Simulation summary

[rigid-ion Morse (force field)] strontium stannate (SrSnO₃) (P4/mbm), ε_biax = -0.75% in the (001) plane: mean atomic volume = 13 Å^3/atom; vs measured: unstrained SrSnO3 (Pnma): volume 13.13 Å³/atom (diffraction)
[EAM (force field)] hcp Pt (P63/mmc): min. optical phonon freq. at Γ (imag. as negative) = 56.73 cm^-1
[GGA-PBE] hcp magnesium, external pressure of 1.5 GPa (remark: doubtful): mean carrier speed at the Fermi energy = 9.176 10⁵ m/s
[GGA-PBE] PdPt₃Ge₄ (Pm): average Pt-site bond length (10 nearest neighbors) = 2.773 Å
[GGA-PBE] ZrRu₃C (Pm3̄m), under +4.5% shear between [001] and [110]: electronic DOS in a window of about ±0.2 eV centered on the Fermi energy = 0.314 states/eV per atom, energy relative to the unstrained structure = 12.02 meV per atom, shear component of the stress tensor = 6.282 GPa
[GGA-PBE] InGaSb2N4 (P3m1): electronic DOS in a window of about ±0.2 eV centered on the Fermi energy = 0.240 states/eV per atom
[r²SCAN] zinc telluride (ZnTe) (remark: without LO-TO splitting): ω_max(Γ) = 176 cm^-1; vs measured: highest zone-centre phonon 177 cm⁻¹ (zinc blende, single crystal, 300 K, off-resonance Raman)
[GGA-PBEsol] tin monoxide (SnO), sheet: conduction band minimum below the vacuum level = 2.5 eV